{"formula": "MnRuCo2Pb2", "sg": "P-3m1", "case": "+1.5% uniaxial strain along [1-100]", "xc": "revPBE", "magnetic moment [μB/atom]": 0.94}
{"formula": "VTi3C2N2", "sg": "R3m, rhombohedral", "case": "under biaxial strain of -1.5% in the (0001) plane", "xc": "GFN1-xTB (tight binding)", "cell volume per atom [Å^3/atom]": 8.8}
{"formula": "ordered AlP0.5As0.5", "sg": "R3m, rhombohedral", "case": "under biaxial strain of +1% in the (0001) plane", "xc": "GGA-PBE", "E(ε) − E(0) [meV atom⁻¹]": 2.249, "mean in-plane stress (negative in compression) [GPa]": 1.618}
{"formula": "ordered MoSe0.5Te1.5", "sg": "P3m1, trigonal", "case": "under biaxial strain of +1.5% in the (0001) plane", "xc": "CHGNet 0.3.0+D3(BJ) (machine-learned potential)", "cell volume per atom [Å^3/atom]": 23.5}
{"formula": "rutile (TiO2)", "case": "uniaxially strained by +2% along [001]", "xc": "GFN1-xTB (tight binding)", "min. optical phonon freq. at Γ (imag. as negative) [cm^-1]": -201.9}
{"formula": "W3MoO12", "sg": "I4mm", "case": "-0.8% uniaxial strain along [001]", "xc": "GGA-PBEsol", "remark": "doubtful", "directional harmonic mean hole mass ⟨1/mh*⟩⁻¹ [mₑ]": 1.654}
{"formula": "Mo2WN3", "sg": "P-3m1, trigonal", "xc": "BLYP", "DOS near EF (about ±0.4 eV) [states/eV per atom]": 0.469}
{"formula": "SnSc2SrO6", "sg": "R32, rhombohedral", "xc": "MACE-MPA-0 (machine-learned potential)", "E_form [eV per atom]": -2.82}
{"formula": "HfGeSi4N8", "sg": "R3m", "case": "-3% biaxial strain in the (10-10) plane", "xc": "PET-OMAD-S (machine-learned potential)", "cell volume per atom [Å^3/atom]": 9.0}
{"formula": "ReSSe", "sg": "P-6m2, hexagonal", "xc": "PBE+D3(BJ)", "a-axis lattice constant [Å]": 3.165, "lattice constant c [Å]": 12.36, "D_calc [g/cm^3]": 9.208, "mean NN distance [Å]": 2.467}
{"formula": "BN", "sg": "F-43m, cubic", "xc": "r2SCAN+D4", "cell volume per atom [Å^3/atom]": 5.9, "measured": "volume 5.91 Å³/atom (diffraction)"}
{"formula": "SiS2", "sg": "P21/c, monoclinic", "case": "under biaxial strain of +1.5% in the (100) plane", "xc": "revPBE+D3(BJ)", "min. optical phonon freq. at Γ (imag. as negative) [cm^-1]": 91.60}
{"formula": "ordered In0.4Ga0.6P", "sg": "R3m, rhombohedral", "xc": "DFT-LDA", "E_form [eV per atom]": -0.29}
{"formula": "WMoSe4", "case": "sheet", "xc": "HSE", "EA [eV]": 3.74}
{"formula": "VTiN2", "sg": "Pmm2, orthorhombic", "case": "(010) plane strained biaxially by +2%, remaining dimensions unchanged", "xc": "GGA-PBEsol", "DOS near EF (about ±0.2 eV) [states/eV per atom]": 0.827, "average electron speed at the Fermi level [10⁵ m/s]": 2.030, "E(ε) − E(0) [meV atom⁻¹]": 16.51, "mean in-plane stress (negative in compression) [GPa]": 14.99}
{"formula": "Ta2GeTe", "sg": "Imm2", "case": "-1.5% biaxial strain in the (010) plane", "xc": "TPSS", "DOS near EF (about ±0.2 eV) [states/eV per atom]": 0.242, "average electron speed at the Fermi level [10⁵ m/s]": 3.660}